Computed values

crystal  space group  method  remark  result  experiment
Ba2SeF2  P-3m1  r2SCANh  -  theoretical bandgap 3.9 eV  -
LiFeSi2O6  P32  r2SCAN+U  -  maximum local magnetic moment 3.80 μ_B; μ_0M 0.00 T; FM stabilisation energy against the most favourable competing order -6 meV per magnetic atom  -
NP-LaPdSn  -  PBE  -  V/N 25 A^3/atom  -
Na2RuO3  C2/m  r²SCAN  -  V/N 11 A^3/atom  Na2RuO3 (C2/c): volume 11.30 Å³/atom (diffraction)
Bi1 O4 Yb1  I41/a, #88  PBEsol  -  f → unoccupied band transition energy within Hubbard-I 5.5 eV  -
Li1 Lu1 O8 W2  P-1, #2  a learned potential, on a structure that the potential relaxed and DFT didn't  -  MLIP-relaxed volume (no DFT relaxation) 12.76 A^3/atom; E_f (MLIP energy and geometry, not DFT-relaxed) -2.679 eV per atom; MLP-predicted formation energy with respect to competing phases for a structure relaxed by the MLP only, without DFT 46 meV per atom  -
MnC3S  Pmm2  r2SCAN+rVV10  -  maximum local magnetic moment 3.88 μ_B; μ_0M 0.00 T; unsigned degree of spin polarisation at E_F 0.0 %; FM stabilisation energy against the most favourable competing order -582 meV per magnetic atom  -
holmium oxide hydroxide (HoO(OH))  R3m, #160  HSE06  4f levels left out  theoretical bandgap 6.3 eV  -
Ti2Co2GeSb  I-42d  PBE  -  V/N 16 A^3/atom  -
Fe4 N3  Pm-3m, #221  r²SCAN  -  ΔE_f 0.1 eV per atom  -
Li3 P2 Tl1  I-42d, #122  r²SCAN  -  magnetic moment per atom 0.0 μ_B/atom  -
NaLuCdF6  P3  PBE0  -  theoretical minimum direct energy gap 8.14 eV; ρ_calc 6.57 g/cc  -
CaYRu2B4  Pmn21  r²SCAN  -  V/N 12 A^3/atom  -
Ac1 N1 O2 Si1  P21, #4  r²SCAN  -  magnetic moment per atom 0.0 μ_B/atom  -
CaAl2ThO6  Pmn21  HSE06  -  energy relative to competing phases 41 meV per atom  -
Ge1 Pb1 Te3  R-3, #148  r2SCAN+rVV10  -  magnetic moment per atom 0.0 μ_B/atom  -